Computed values

r2SCAN predicts that the (110) surface plane of L10 iron palladium (P4/mmm) has a surface energy γ of 1.95 J/m².
r2SCAN gives cubic scandia (Ia-3) a volume of 11.9 Å³/atom. As measured, it has a volume of 11.92 Å³/atom (diffraction).
PBEsol predicts that MoTaN (P4/nmm) has a formation energy of -0.90 eV/atom.
r2SCAN gives the (001) surface plane of Ni2Fe3 (P4/mmm) a surface energy γ of 2.50 J/m².
r2SCAN+rVV10 gives ErRbS2 (R-3m) a B0 of 51 GPa.
AFQMC on the volume (with the RPA's size correction) gives AlMg2AgSe4 (I-42m) an AFQMC bulk modulus of 56.2 GPa, a V0 (AFQMC) of 25.18 Å³/atom and a ΔV/V (AFQMC − DFT) of -1.1 %.
AFQMC on cohesion (with the RPA's size correction) predicts that BeAl2SiN4 (I-42m) has an E_coh (AFQMC) of 5.82 eV/atom and a correlation share of E_coh of 33.8 %.
r2SCAN+U gives Ta2MnMg2O8 (C2/c) a volume of 11.4 Å³/atom.
r2SCAN predicts that Hf4Ca3SrO12 (Pm) has a volume of 12.9 Å³/atom.
r2SCAN predicts that cubic LaTiO3 (Pm-3m) has a magnetization M of 0.00 μ_B/atom. As measured, LaTiO3 (phase not stated) has a saturation moment per atom of 0.0014 μB (polycrystal, 4.2 K, weak ferromagnet, approximate value).
r2SCAN gives Ag3Pd7 (C2/m) (spin-restricted) a B0 of 157 GPa.
r2SCAN+U gives Ni9Na5O16 (P2/m) a mass density of 4.97 g/cc, a decomposition energy ΔEd (compound minus competing phases) of 31 meV per atom and a density of states at the Fermi level of 0.10 per eV per atom.